Q: What does EAM (force field) give for CoFe (space group Cmmm) (-1% biaxial strain in the (001) plane)?
A: The energy difference ΔE with respect to the unstrained lattice is 2.622 meV atom⁻¹ and the mean in-plane normal stress in the tension-positive convention is -3.811 GPa.

Q: What does DFT (PBE) give for MnZn$_3$ (space group Pm$\bar{3}$m) (remark: not the ground state)?
A: The cell volume per atom is 13.9 Å3/atom.
In the lab, it shows a volume of 14.38 Å³/atom (diffraction).

Task: estimate the DFT (PBEsol) result for Ba$_2$InSbSe$_5$ (space group Cmc2$_1$) (ε_[001] = +0.75%, uniaxial).
Answer: unit-cell edge length a 4.272 angstrom, b-axis length 18.86 angstrom, c 13.10 angstrom, calculated density 5.704 g cm⁻³, average distance from each atom to its closest neighbor 2.774 angstrom and distance from indium to the closest atom in its first coordination shell 2.557 angstrom
In experiments on Ba2InSbSe5 (Cmc21), a = 4.305, b = 18.968, c = 13.034 Å (153 K, diffraction, on the paper's own axes). In experiments on unstrained Ba2InSbSe5 (orthorhombic), the density is 5.65 g/cm³ (153 K, calculated from X-ray cell).

Q: What does DFT-LDA give for face-centered cubic Rh (at 3 gigapascals)?
A: The cell volume per atom is 13.1 Å3/atom.
Measurements on Rh (Fm-3m) at ambient pressure find a volume of 13.75 Å³/atom (diffraction).

Task: estimate the DFT (r2SCAN) result for KScF$_4$ (space group I$\bar{4}$m2).
Answer: ⟨ε$_∞$⟩ 1.982

Q: What does SevenNet-l3i5 (machine-learned potential) give for CrAuO$_2$ (space group R$\bar{3}$m) (at 10 gigapascals)?
A: The B$_0$ is 184 GPa.

Task: estimate the WC result for CoPt$_2$NiGe$_4$ (space group Pm).
Answer: D(E) averaged from about 0.2 eV below to about 0.2 eV above E$_F$ 0.386 states/eV per atom

Task: estimate the DFT (PBE) result for Ga$_3$V$_3$N$_8$ (space group Pm) (remark: doubtful: it includes the strain energy of another functional's geometry).
Answer: formation energy -0.45 eV/atom